crystal & space group & system & theory & remark & result & experimental value \\
\hline
RhAl$_3$ & P$\bar{6}$m2 & (11$\bar{2}$0) surface plane, d$_{slab}$ = 7.3 Å & GGA-PBEsol & - & work function 4.22 eV & - \\
aluminum nitride & - & (10$\bar{1}$0) surface plane, d$_{slab}$ = 13.5 Å & GGA-PBEsol & - & electron affinity 2.97 eV & AlN (P63mc): electron affinity = 1.9 eV \\
PdSe2 & Pa-3 & (111) surface, 7.2 Å film & GGA-PBEsol & - & density of states within about 0.2 eV of the Fermi level 0.674 states/eV per atom & - \\
V$_2$CN & P4/mmm & (110) surface plane, d$_{slab}$ = 8.3 Å & r²SCAN & - & density of states within about 0.2 eV of the Fermi level 0.776 states/eV per atom & - \\
gamma''-Ni3Nb & I4/mmm & - & GGA-PBE & - & volume 12.4 Å³ per atom & volume = 12.14 Å³/atom (diffraction) \\
Ce2O3 & P-3m1 & - & GGA-PBEsol & - & volume 14.8 Å³ per atom & Ce2O3 (P321): volume = 15.80 Å³/atom (diffraction) \\
SnGeSi & P3m1 & Vac$_{Si}^{×}$ defect (next to 3 Ge and 1 Sn), 24-atom cell, μ$_i$ = μ$_i$(pure element) & MS2 & - & formation energy 1.96 eV & - \\
LuLaTe$_6$ & Amm2 & 2D slab, 1L nanosheet & PBE+D3(BJ) & doubtful & density of states within about 0.2 eV of the Fermi level 0.248 states/eV per atom & - \\